DFT results

compound & symmetry & case & theory & volume [Å³ per atom] & experimental value \\
\hline
VAgCd2 & P4/mmm & - & r2SCAN meta-GGA & 19 & - \\
Zr2Ru3PtSi2Ge & Amm2, orthorhombic & - & HSEsol & 15 & - \\
Al7Sb5As2 & R3m, rhombohedral & +2% isotropic strain within the (0001) plane & PET-OMAD-S (machine-learned potential) & 28 & - \\
BeCu2GeS4 & C2, monoclinic & - & r2SCAN meta-GGA & 17 & - \\
YTiMoIr2 & I-4m2, tetragonal & - & HSE03 & 19 & - \\
AlN (aluminum nitride) & Fm-3m, cubic & uniaxial [001] strain of -1.5% & DFT (PBEsol) & 8 & unstrained AlN (P63mc): volume = 10.43 Å³/atom (diffraction) \\
LiScTe2 & Pnnm, orthorhombic & - & PET-MAD-S 1.6 (machine-learned potential) & 26 & - \\
Li2PbSnS2Se2 & P2, monoclinic & -0.75% isotropic strain within the (001) plane & HSE06 hybrid DFT & 24 & - \\
La4PdO7 & C2/m, monoclinic & uniaxial [001] strain of -0.5% & DFT (PBEsol) & 15 & unstrained La4PdO7 (C2/m): volume = 15.51 Å³/atom (diffraction) \\
PdAuSb2 & P-3m1, trigonal & at 2 GPa & SevenNet-l3i5 (machine-learned potential) & 22 & - \\
Mg5Ag6Al & Immm, orthorhombic & - & DFT (PBEsol) & 17 & - \\
Pd3Co & P63/mmc, hexagonal & - & MEAM (force field) & 14 & - \\
LaPd4Zn & P-6m2, hexagonal & - & r2SCAN meta-GGA & 18 & - \\
NbW7 & P4/mmm, tetragonal & - & GFN1-xTB (tight binding) & 17 & - \\
Ti2AlO5 & Cmcm, orthorhombic & - & r2SCAN meta-GGA & 11 & - \\
BaPbTi2O6 & Amm2, orthorhombic & - & PET-OMAD-S (machine-learned potential) & 13 & - \\
C2HgN2S2 & C2/m, monoclinic & - & r2SCAN+D3(BJ) & 19 & volume = 20.12 Å³/atom (diffraction) \\
RbKHgSb & P-6m2, hexagonal & - & PET-OMAD-S (machine-learned potential) & 36 & - \\
NiAgPd2Sn2 & P3m1, trigonal & - & MACE-MPA-0 (machine-learned potential) & 17 & - \\
MgV2O6 & P-31m & - & vdW-DF3-opt1 & 10 & MgV2O6 (C2/m): volume = 11.28 Å³/atom (diffraction) \\
Al6GaP4As3 & R3m, rhombohedral & - & GFN1-xTB (tight binding) & 22 & - \\
Hf2Ir3CuSi4 & P-4m2, tetragonal & - & DFT (PBEsol) & 15 & - \\
NaCuIn2Se4 & I-42m, tetragonal & - & DFT (PBEsol) & 27 & - \\
Mn2IrRh2PtAl2 & I-4, tetragonal & - & DFT (PBEsol) & 14 & - \\
ordered Ge0.5Sn0.5Se0.25Te0.75 & C2/m, monoclinic & - & DFT (PBEsol) & 27 & - \\
Rb2CaF2I2 & I4/mmm, tetragonal & - & PBEsol+D3 & 28 & - \\
La4ZrN5 & I4/m, tetragonal & - & r2SCAN meta-GGA & 17 & - \\
CdTaNi2 & P4/mmm, tetragonal & - & r2SCAN meta-GGA & 15 & - \\
AlB2-type VB2 & P6/mmm & -1.6% biaxial strain in the (0001) plane & DFT-LDA & 7 & unstrained VB2 (P6/mmm): volume = 7.82 Å³/atom (diffraction) \\
CrAsS2 & C2/m, monoclinic & - & r2SCAN meta-GGA & 19 & - \\
ordered Sn0.2Si0.8C & Cm, monoclinic & - & r2SCAN meta-GGA & 11 & - \\
Nb2CoCu & I4/mmm, tetragonal & uniaxial [110] strain of +3% & HSE06 hybrid DFT & 15 & - \\